Simulation summary

At the PET-OMat-S (machine-learned potential) level, hexagonal FeNiSeTe in P-6m2 (superlattice period 4 + 4) shows a volume of 18 Å³/atom.

According to revPBE, Ni2MnIn in Fm-3m has a density of states within about 0.4 eV of the Fermi level of 0.665 states/eV per atom, a spin polarisation near the Fermi level of -31.55 % and a largest spin moment on one atom of 3.412 μB. In experiments on it, the ordered moment is 3.7 μB (for Mn, 15 K, XMCD).

According to PBE+D3(BJ), a free-standing 2D crystal of tin ditelluride (parallel-stacked bilayer with Te directly above non-interfacial Te) has a lattice constant a of 4.181 Å and a mean distance to the nearest neighbour of 2.982 Å.

According to BLYP, tetragonal CaCoO2 in P4/mmm has a net magnetic moment of 0.5 μB/atom.

At the PBE level, hexagonal titanium aluminide in P-6m2 (superlattice period 1 + 1) (remark: doubtful: the average over energy may be far from the value at the Fermi level itself, and can even change the other way) shows a density of states within about 0.4 eV of the Fermi level of 1.094 states/eV per atom.

According to WC, 2H-barium manganite in P63/mmc (remark: not the ground state) has a largest spin moment on one atom of 2.557 μB. Experiment gives BaMnO3 (P63/mmc) an ordered moment of 1.31 μB (for Mn, 1.7 K, neutron powder diffraction).

According to LDA, SnSi2GeO8 in P-4m2 (2 + 2 superlattice) has a mean electron effective mass of 0.83 m_e.

At the PBE level, orthorhombic VCrS4 in P2221 (superlattice period 2 + 2) shows a formation energy of -0.5 eV/atom.

According to rev-vdW-DF2, a sheet of InSe (two layers, parallel, Se over In) has an electron affinity of 5.0 eV.

According to B3LYP, rhombohedral ordered PbSe0.5Te0.5 in R-3m has a theoretical band gap of 1.5 eV. When PbSe0.5Te0.5 (alloy, Fm-3m) is measured, the band gap is 0.3 eV (300 K, optical gap).

According to HSE06, a free-standing 2D crystal of ordered In0.5Ga0.5Se (2L, θ = 180°, Se atop In) has a theoretical smallest direct gap of 1.881 eV.

According to PBE+D3(BJ), a free-standing 2D crystal of SnZnTe2 (bilayer, parallel stacking, Te above a hollow site) (remark: doubtful) has an electron affinity of 5.4 eV.